Calculated properties

| crystal | symmetry | case | functional | remark | result | experiment |
|---|---|---|---|---|---|---|
| Co<sub>4</sub>Pt<sub>5</sub> | #139 | point defect Au<sub>Pt</sub> (next to 8 Co and 4 Pt), substituted fraction x = 1/15 | SCAN+rVV10 | doubtful | total spin magnetic moment of the cell 29.4 μ_B | - |
| NaCuMnSe<sub>2</sub> | #8 | point defect Zn<sub>Cu</sub>, substituted fraction x = 1/6 | HSE06 hybrid DFT | - | calculated largest spacing between adjacent energy levels near the Fermi level 1.649 eV; calculated energy gap between occupied and unoccupied states 0.000 eV | - |
| WMo<sub>3</sub>Se<sub>8</sub> | #44 | point defect V<sub>Se</sub><sup>0</sup> (site 3 of 4), supercell of 24 atoms | r2SCAN+rVV10 | - | average nearest-neighbor outward relaxation at the defect site -0.043 Å; maximum host-atom displacement Δr<sub>max</sub> 0.050 Å | - |
| W2IrRh | I4/mmm | (100) surface, 7.7 Å film | HSE06 hybrid DFT | - | calculated bandgap 0.00 eV | - |
| Mo<sub>2</sub>VReTe<sub>8</sub> | #25 | - | r2SCAN+rVV10 | - | unit cell dimension a 3.547 Å; unit-cell parameter b 13.98 Å; lattice parameter c 6.202 Å | - |
| Mg<sub>14</sub>CuAl | #187 | point defect Al<sub>Mg</sub><sup>0</sup> (next to 2 Cu and 10 Mg), supercell of 48 atoms | AM05 | doubtful | electronic density of states near the Fermi level (within about 0.4 eV) 0.364 states/eV per atom | - |
| Pd<sub>2</sub>BiO<sub>4</sub> | #2 | point defect Pt<sub>Pd</sub> (site 3 of 4), substituted fraction x = 1/8 | r2SCAN meta-GGA | - | unit cell dimension a 5.706 Å; unit-cell parameter b 6.112 Å; lattice parameter c 6.430 Å; mean distance between the dopant and its 4 nearest neighbours 2.014 Å; volume change per atom -0.013 % | - |
| Ti5InBi2 | C2/c | neutral In-on-Bi antisite, 32-atom cell, from the pure elements | rMS-RPBEl | doubtful: it includes the strain energy of another functional's geometry | formation energy 0.25 eV | - |
| AgAl<sub>6</sub> | #166 | point defect Al<sub>i</sub><sup>0</sup>, supercell of 28 atoms | DFT (PBEsol) | - | electronic density of states near the Fermi level (within about 0.4 eV) 0.335 states/eV per atom | - |
| D019 Mn<sub>3</sub>Sn | - | - | HSE06 hybrid DFT | - | electronic density of states near the Fermi level (within about 0.4 eV) 0.504 states/eV per atom; spin polarization near E<sub>F</sub> -56.99 %; largest local magnetic moment (spin contribution) 4.141 μ_B | ordered moment 3 μB (hexagonal, AB-stacked breathing kagome, for Mn, neutron diffraction) |
| InGaSb<sub>2</sub> | #122 | (110) slab, 13.4 Å thick | WC | doubtful: it includes the strain energy of another functional's geometry | surface formation energy 0.52 J m⁻² | - |
| Rh<sub>4</sub>Ni<sub>3</sub>Ge | #139 | (100) slab, 9.5 Å thick | DFT (PBEsol) | - | ⟨d<sub>NN</sub>⟩ 2.497 Å; extent of the slab's atomic coordinates along the surface normal 7.899 Å; minimum distance between any two atoms 2.444 Å | - |
| PbBrI | #166 | point defect Pb<sub>i</sub><sup>0</sup>, 24-atom supercell, elemental reference states | r2SCAN+rVV10 | - | formation energy 1.70 eV | - |
| Cd<sub>3</sub>ZnTe<sub>3</sub>Se | #8 | - | DFT (PBEsol) | - | density ρ 5.846 g/cm³; ⟨d<sub>NN</sub>⟩ 2.596 Å; unit cell dimension a 8.852 Å; unit-cell parameter b 8.879 Å; lattice parameter c 7.639 Å; angle β between the conventional lattice vectors a and c 125.1 degrees | - |
| Al4P3As | P3m1 | (11-20) surface, 3.9 Å film | r2SCAN meta-GGA | - | surface formation energy 0.76 J m⁻² | - |
| Fr5Br2I3 | C2/m | - | r2SCAN meta-GGA | - | mean atomic volume 58.1 A^3/atom | - |
| VIr<sub>6</sub>Rh | #123 | - | MS0 | - | electronic density of states near the Fermi level (within about 0.4 eV) 0.878 states/eV per atom | - |
| TaNb<sub>2</sub>CN<sub>2</sub> | #156 | point defect V<sub>Nb</sub><sup>0</sup> (site 1 of 4), supercell of 48 atoms | optB88-vdW | - | electronic density of states near the Fermi level (within about 0.4 eV) 0.323 states/eV per atom | - |
| Ca<sub>2</sub>Pt<sub>6</sub>Si<sub>3</sub> | #157 | point defect Si<sub>Pt</sub><sup>0</sup> (10-fold site), supercell of 33 atoms | OFR2 | - | electronic density of states near the Fermi level (within about 0.4 eV) 0.423 states/eV per atom | - |
| famatinite Cu3SbS4 | I-42m | Li substituting for Sb, 1 in 4 | DFT-LDA | doubtful: it includes the strain energy of another functional's geometry | ΔE<sub>sub</sub> -0.45 eV | - |
| GeSiN<sub>2</sub>O | #7 | point defect C<sub>N</sub> (site 1 of 4), substituted fraction x = 1/16 | r2SCAN+D3(BJ)-ATM | - | total spin magnetic moment of the cell 1 μ_B; largest local magnetic moment (spin contribution) 0.487 μ_B | - |
| TiTaAl<sub>2</sub> | #123 | point defect V<sub>Al</sub><sup>0</sup>, supercell of 32 atoms | r2SCAN+D3(BJ) | - | electronic density of states near the Fermi level (within about 0.4 eV) 0.593 states/eV per atom | - |
| RaGaAs | #156 | (11-20) slab, 8.7 Å thick | HSE06 hybrid DFT | - | IP 3.21 eV | - |
| Y<sub>3</sub>GeTe<sub>2</sub> | #12 | (010) slab, 12.7 Å thick | r2SCAN meta-GGA | - | ⟨d<sub>NN</sub>⟩ 2.932 Å; extent of the slab's atomic coordinates along the surface normal 10.90 Å; minimum distance between any two atoms 2.859 Å | - |